Formula  Symmetry  System  Functional  Remark  Theoretical Eg (direct) [eV]  measured
ZrS2  -  sheet  HSE  -  2.537  -
CaGa2P2  P63/mmc, No. 194  +2.4% biaxial (0001) strain at constant perpendicular cell length  HSE06@PBE  doubtful: the step to a band edge, which was taken from another method's bands, may not hold here  0.809  -
GeSi3O8  Immm, No. 71  -  PBE0@PBE  -  6.660  -
PSN  P4/mmm, No. 123  -  GGA-PBEsol  -  1.339  Pb2ScNbO6 (alloy, Pm-3m): band gap 3.2 eV (optical absorption edge)
Ca2MoWO8  I-4  -  HSE06@PBE  -  5.436  -
B3P2As  I-4m2, No. 119  uniaxial [100] strain of +1%, laterally clamped  GW (G0W0 from PBE)  -  1.758  -
Mo4Se7S  -  ultrathin sheet, in-plane strain: -1%, biaxial  HSE06@PBE  -  2.030  -
Ga6AlSb7  Imm2  -  LDA  -  0.311  -
BiSb3Se2Te4  -  ultrathin sheet, in-plane strain: +1%, biaxial  PBE+D3(BJ)  -  0.949  -
anatase titania  -  -0.8% equibiaxial strain in (100)  r²SCAN  -  2.885  unstrained TiO2 (anatase, I41/amd): smallest direct gap 3.5 eV
sphalerite-type cadmium(II) telluride  -  +0.5% [111] uniaxial strain  GW (G0W0 from PBE)  -  1.442  unstrained CdTe (F-43m): band gap 1.45 eV (298 K)
SbGaS2Te  Imm2  at 1 GPa  GGA-PBEsol  doubtful: the gap is so narrow that the bands may be crossed or inverted  0.039  -
PbSrZr2O6  P4mm  -  HSE  -  4.711  -
Ge2SiN4  Fd-3m  -  r²SCAN  -  2.204  -
beta-Si3N4  P63/m  -  rSCAN  -  5.206  Si3N4 (cubic spinel, Fd-3m): band gap 4.8 eV (powder, soft X-ray absorption and emission spectroscopy)
tantalum(V) oxide  Pmm2, No. 25  +1.2% equibiaxial strain in (001)  PBE0@PBE  -  5.021  unstrained Ta2O5 (Amm2): band gap 4.0 eV (powder, diffuse reflectance)
SnSiO4  C2, No. 5  uniaxial [001] strain of -3%, laterally clamped  HSE06@PBE  -  4.690  -
Cd2SeTe  P-4m2  -  PBE+D3(BJ)  -  0.456  -
CdZnSSe  P3m1  -  GW (G0W0 from PBE)  -  1.564  Cd0.5Zn0.5S0.5Se0.5 (wurtzite, P63mc): band gap 2.45 eV (film, 300 K, optical transmission)
GeSi2O6  C222, No. 21  -  HSE  -  6.642  -
In2GaAs3  Imm2, No. 44  -  HSEsol  -  0.506  -
HfPt2SSe5  -  ultrathin sheet, +2% uniaxial strain along the shortest lattice vector  HSE06@PBE  -  1.841  -
InAlSb2  P-4m2, No. 115  at 4 GPa  HSE06+D3(BJ)  -  1.841  -
TiSi2O6  C2, No. 5  -1% equibiaxial strain in (100)  HSE06+D3(BJ)-ATM  -  6.155  -
GeSi5N8  Pm, No. 6  -  HSE06@PBE  -  5.898  -
GaBNAs  P-6m2, No. 187  at 1 GPa  HSE06+D3(BJ)  -  0.247  -
La2NiSnO6  P21/c, No. 14  AFM stacking of FM (001) layers  r²SCAN+rVV10  -  2.834  -
α-tin(II) diphosphate  -  +3% equibiaxial strain in (001)  PBE0@PBE  -  5.298  -
Ga2AlN3  P3m1, No. 156  +2% equibiaxial strain in (0001)  HSEsol  -  3.361  Ga2AlN3 (alloy, P63mc): band gap 4.09 eV (film, photoluminescence peak)
SbAl5PAs5  Cm, No. 8  -  HSE06@PBE  -  1.224  -
Rb6GaAlO6  Cm  -1.2% biaxial strain in the (001) plane  HSE06@PBE  -  4.039  -
GeSc2Te4  R-3m, No. 166  -  B3LYP  -  1.948  -